Calculated properties

r2SCAN meta-GGA predicts that the (100) surface plane of Y₃CBi (#65) has a work function of 2.98 eV.
r2SCAN meta-GGA predicts that CaIr₂P₂ (#154) has a net magnetic moment of 0.00 μB/atom.
r2SCAN meta-GGA gives the (112̄) surface plane of Fe₇Ga₃ (#12) a surface energy of 1.80 J/m2.
r2SCAN meta-GGA predicts that the (021) surface plane of Sc₄Zr₉S₂₄ (#12) has a surface energy of 0.42 J/m2.
r2SCAN meta-GGA gives the (010) surface plane of GaAl₃O₆ (#33) a surface energy of 1.85 J/m2.
Measurements on NaVO3 (Cc) find a volume of 13.74 Å³/atom (diffraction). r2SCAN meta-GGA gives NaVO₃ (#60) a volume of 14.0 Å³/atom.
r2SCAN meta-GGA predicts that Ba₂Ca₃Si₂N₆ (#12) has a density of 4.09 g/cm³, an energy above competing phases of 87 meV/atom and a cohesive energy of 4.90 eV/atom.
HSE06 hybrid DFT predicts that MgSnSb2 (I-42d) has a calculated least direct gap of 1.03 eV.
r2SCAN meta-GGA predicts that Rh₂GeAs (#31) has a bulk modulus of 179 GPa.
As measured, ThCo (Cmcm) has a volume of 21.16 Å³/atom (diffraction). r2SCAN meta-GGA gives ThCo (#63) a volume of 20.4 Å³/atom.
r2SCAN meta-GGA gives Ti₃Se₂S₂ (#12) a formation energy of -1.50 eV/atom.
r2SCAN meta-GGA gives MnNi₂InN (#164) a shear modulus of 68 GPa and a Young's modulus of 180 GPa.
r2SCAN meta-GGA predicts that Cu2Ga2TeS3 (C2) has a density of 4.95 g/cm³, an energy above competing phases of 42 meV/atom and a cohesive energy of 3.64 eV/atom.
r2SCAN meta-GGA predicts that NaLi₅Mg₂V₈B₁₈F₂ (#156) has a share of the equilibrium shape on its main form of face of 73 %, an elongation of the equilibrium shape of 1 and a sphericity of the equilibrium shape of 0.59.
r2SCAN meta-GGA predicts that the (11̄0) surface plane of MnGaO₃ (#2) has an ionization energy of 6.52 eV.
r2SCAN meta-GGA gives the (001) surface of RuSO4 (Cmcm) (remark: may be polar) a surface energy of 0.51 J/m2.
r2SCAN meta-GGA predicts that Sc4Ti20N13 (C2/m) has a formation energy of -1.49 eV/atom.
r2SCAN+rVV10 predicts that LiBaMg₃Te₄I (#198) has a volume of 34.6 Å³/atom.
r2SCAN meta-GGA gives the (111) surface plane of BaPdAl (#198) a surface energy of 0.78 J/m2.
r2SCAN+rVV10 gives HfTi₂O₆ (#12) a formation energy of -3.46 eV/atom.
r2SCAN meta-GGA gives V3WNi2N (Fd-3m) a shear modulus of 120 GPa and a Young's modulus of 313 GPa.
r2SCAN meta-GGA gives Ti₂₀Mo₄N₂₃ (#123) a density of 6.06 g/cm³, an energy above competing phases of 22 meV/atom, a cohesive energy of 6.52 eV/atom and a states at Fermi level of 0.39 per eV per atom.
r2SCAN meta-GGA gives the (0001) surface of Pd4VMo7N6 (P-6m2) an adsorption energy of H by r2SCAN of -0.37 eV, an adsorption energy of S by r2SCAN of -1.43 eV and an adsorption energy of H less that of S by r2SCAN of 1.06 eV.
HSE06 hybrid DFT gives Na₆HgTe₃ (#139) a calculated band gap of 1.73 eV.